hexagonal LiMnBO3: calculated and measured properties

Lattice constant c. Calculations give 3.19 Å with PBE+U. Experiment gives 3.147 Å (diffraction).

Lattice constant a. Calculations give 8.25 Å with PBE+U. In the lab it is 8.172 Å (diffraction).

Volume. Calculations give 10.06 Å³/atom with r²SCAN+U, 10.24 Å³/atom with PBE, 10.45 Å³/atom with PBE+U, 9.85 Å³/atom with PBEsol and 10.02 Å³/atom with r2SCAN. In the lab it is 10.11 Å³/atom (diffraction).